crystal, symmetry, method, single-crystal elastic constant C33 [GPa], single-crystal elastic constant C44 [GPa], Poisson's ratio from the Hill-averaged bulk and shear moduli, isotropic aggregate VP [km/s], transverse wave speed cT in a polycrystalline solid [km/s], θD^el [K], lab value
SrPd2P2, I4/mmm, GGA-PBEsol, 203.2, 69.32, 0.294, 5.267, 2.847, 366.8, "Debye temperature 302 K (single crystal, calorimetric, relaxation calorimetry)"